First-principles data

At the r2SCAN level, Ca2 Ni1 Pt1 in Fm-3m, No. 225 shows a ρ of 6.82 g/cc, an E_compound − E_competing phases of 201 meV per atom, a cohesion energy of 4.05 eV atom⁻¹ and a DOS(E_F) of 0.25 per eV per atom.

According to r2SCAN+U+rVV10, Mn2 O3 in Pbcn, No. 60 has a highest magnetic moment on any atom of 3.29 μ_B, a μ_0M_s of 0.00 T and a magnetic energy difference ΔE = E_other − E_FM (lowest-energy other order) of -13.1 meV per magnetic atom. In the lab, Mn2 O3 (Pbca) shows an ordered moment of 3.3 μB (for Mn, 2 K, neutron powder diffraction).

At the r2SCAN level, Ga2 Gd4 O1 in I4/mmm, No. 139 shows a highest magnetic moment on any atom of 7.14 μ_B, a μ_0M_s of 0.02 T, a magnitude of the spin polarization at the Fermi level of 40 % and a magnetic energy difference ΔE = E_other − E_FM (lowest-energy other order) of -24 meV per magnetic atom.

According to r2SCAN, UAu2Si2 in I4/mmm has an E_form of -0.40 eV atom⁻¹.

According to r2SCAN, Be1 Co4 Ni4 Si4 Th1 in I4/mcm, No. 140 has a cell volume per atom of 11.9 Å³/atom.

According to r2SCAN+U, F3 Mn2 O1 in P-1, No. 2 has a ρ of 4.56 g/cc and an E_compound − E_competing phases of 85 meV per atom.

According to HSE06, Bi1 Cu1 Na2 in Cmcm, No. 63 has a calculated band gap E_g of 0.92 eV.

According to PBE, Na1 O4 Re1 in P6422, No. 181 has a ρ of 2.72 g/cc and a cohesion energy of 5.44 eV atom⁻¹. In experiments on Na1 O4 Re1 (I41/a), the density is 5.39 g/cm³ (298 K).